Formula, Space group, Case, experimental value, Method, Remark, Result
tetragonal SnHg₂SiAs₄, "I4̄, No. 82", -, -, DFT (PBEsol), -, bulk modulus 60 GPa
tetragonal In₂HgTe₄, "P4̄2m, No. 111", -, In2HgTe4 (I-4): volume 33.81 Å³/atom (diffraction), PET-OMAD-S (machine-learned potential), -, volume 34.6 Å³/atom
tetragonal InAg₄, "I4/m, No. 87", -, -, PET-OMAD-S (machine-learned potential), -, bulk modulus 95 GPa
monoclinic tellurium(IV) oxide (TeO₂), "C2, No. 5", "biaxial ε∥ = -1.5%, (100) plane", -, DFT (PBEsol), doubtful: it relaxed to a cell whose proportions differ from the given one's by over 8%, "energy relative to the unstrained cell 1.554 meV/atom; mean in-plane stress, positive in tension -1.121 GPa"
tetragonal RuCoNbSi₂, "I4̄m2, No. 119", -, -, DFT (PBEsol), -, elastic constant C33 353.6 GPa; elastic constant C44 76.39 GPa; Poisson's ratio (Hill average) 0.322; longitudinal speed of sound in a polycrystal 6.700 km/s; transverse speed of sound in a polycrystal 3.435 km/s; elastic Debye temperature 479.4 K
SnGeO4, I-4m2, -2.4% biaxial strain in the (001) plane, -, DFT (r2SCAN), -, strain normal to the (001) plane 2.887 %
In2MnZnF6, Fm-3m, -, -, PBEsol+SOC, doubtful, electron effective mass 0.44 m_e
rhombohedral Cu₂TeBr₆, "R3̄, No. 148", uniaxially strained by +2.4% along [11̄00], -, rVV10, -, lowest optical phonon at the zone centre (negative if imaginary) 41.60 cm⁻¹
tetragonal Ni₄W, "I4/mmm, No. 139", -, -, PBEsol+SOC, -, magnetic moment 0.22 μB/atom
Mg2Zn3S3Te2, R3m, -, -, PET-OMat-S (machine-learned potential), -, bulk modulus 50 GPa
trigonal Sc₆O, "P3̄1m, No. 162", -, -, MACE-MPA-0 (machine-learned potential), -, volume 20.7 Å³/atom
tetragonal VCdAg₂Te₄, "I4̄2m, No. 121", uniaxially strained by -1% along [001], -, HISS, doubtful: it relaxed to a cell whose proportions differ from the given one's by over 8%, volume 32.2 Å³/atom
rhombohedral MgSrNBr, "R3̄m, No. 166", -, -, r2SCAN+D3(BJ), -, calculated smallest direct gap 2.598 eV
monoclinic Pt₁₀TaHf, "C2/m, No. 12", "biaxial ε∥ = -3%, (001) plane", -, DFT (PBEsol), -, volume 15.1 Å³/atom
TiMoCu, P4/nmm, +1.5% biaxial strain in the (100) plane, -, EAM (force field), -, volume 15.4 Å³/atom
Ca2ThS4, Cmmm, -4.5% uniaxial strain along [001], -, DFT (r2SCAN), -, volume 26.9 Å³/atom